Calculated properties

PdCsBr₃ (C2/m)
functional: r2SCAN+rVV10
E_form: -1.02 eV per atom

Pr₂O₂Se (Amm2)
functional: r2SCAN
E_form: -3.22 eV per atom

In₂Ag₂La (I4/mmm)
functional: r2SCAN
magnetic moment: 0.00 μ_B/atom

rocksalt SnS
functional: r2SCAN
magnetic moment: 0.00 μ_B/atom

AlPtCa (Pnma)
functional: r2SCAN
theoretical density: 7.29 g/cm3
decomposition energy (negative if stable): -17 meV per atom
cohesive energy (E_coh): 4.82 eV per atom
density of states at the Fermi energy: 0.42 per eV per atom

InAuBaSb (Cmcm)
functional: PBEsol with the coupling to phonons
γ: 6.70 mJ/(mol K²)

Na2CaSnTe4 (I-42m)
functional: r2SCAN+rVV10
remark: without LO-TO splitting
highest-frequency Γ mode without LO–TO splitting: 194 cm-1

SnNaP (R3m), start: r²SCAN
functional: GW (G0W0@r2SCAN)
calculated VBM–CBM gap: 1.24 eV
experimental value: SnNaP (P63mc): optical gap 0.95 eV (from a Tauc plot for an indirect gap, at an unstated temperature, by diffuse reflectance)

Ni3CdSnS2 (R-3m)
functional: PBEsol
theoretical density: 7.21 g/cm3
density of states at the Fermi energy: 0.44 per eV per atom

Sr(OH)₂·H₂O (Pmc2₁)
functional: HSE06
calculated VBM–CBM gap: 6.28 eV

perovskite NiLiH₃
functional: r2SCAN
magnetic moment: 0.00 μ_B/atom

La₂NBr₂F (Ibam)
functional: DD-r2SCANH with spin-orbit coupling
DD-r2SCANH minimum direct gap minus fundamental gap: 0.00 eV

TlCsH (R-3m)
functional: HSE06
E_form: -0.13 eV per atom

NaK₃Rb₄O₄ (P-43m)
functional: r2SCAN
theoretical density: 3.35 g/cm3
decomposition energy (negative if stable): 43 meV per atom
cohesive energy (E_coh): 2.59 eV per atom

WO2F (Imma)
functional: r2SCAN+rVV10
cell volume per atom: 14.3 Å^3/atom

HoI₃O₉ (R-3)
functional: DD-r2SCANH
remark: 4f levels left out
calculated VBM–CBM gap: 6.70 eV

PdNa₂Cl₅ (P-1)
functional: r2SCAN
magnetic moment: 0.00 μ_B/atom

SnGd₂S₂I₄ (P-3m1)
functional: r2SCAN+rVV10
peak separation of the ¹¹⁹Sn quadrupole doublet: 0.06 mm/s

Cs₂GeSe₃ (C2/m)
functional: r2SCAN+rVV10
maximum Brillouin figure of merit n⁷p²/(ρv): 1194 10⁻⁹ m² s/kg
pressure coefficient of the mean refractive index: 62.07 10⁻³ per GPa
maximum stress-optic constant C: 46.2 per TPa
maximum acousto-optic figure of merit M_2 for longitudinal waves: 138.61 10⁻¹⁵ s³/kg

CdLiSb (F-43m)
functional: r2SCAN
calculated VBM–CBM gap: 0.42 eV

PdCs₃ClF₄ (P2/m)
functional: r2SCAN+rVV10
cell volume per atom: 30.4 Å^3/atom

SnO (Pmc21)
functional: derived from perturbation theory for the dielectric response (r2SCAN)
birefringence in the layer plane: 0.269

CsNaPdP2 (C2/m)
functional: r2SCAN+rVV10
remark: without LO-TO splitting
highest-frequency Γ mode without LO–TO splitting: 527 cm-1

BPS₄ (I222)
functional: r2SCAN+rVV10
conduction-band effective mass: 1.04 m₀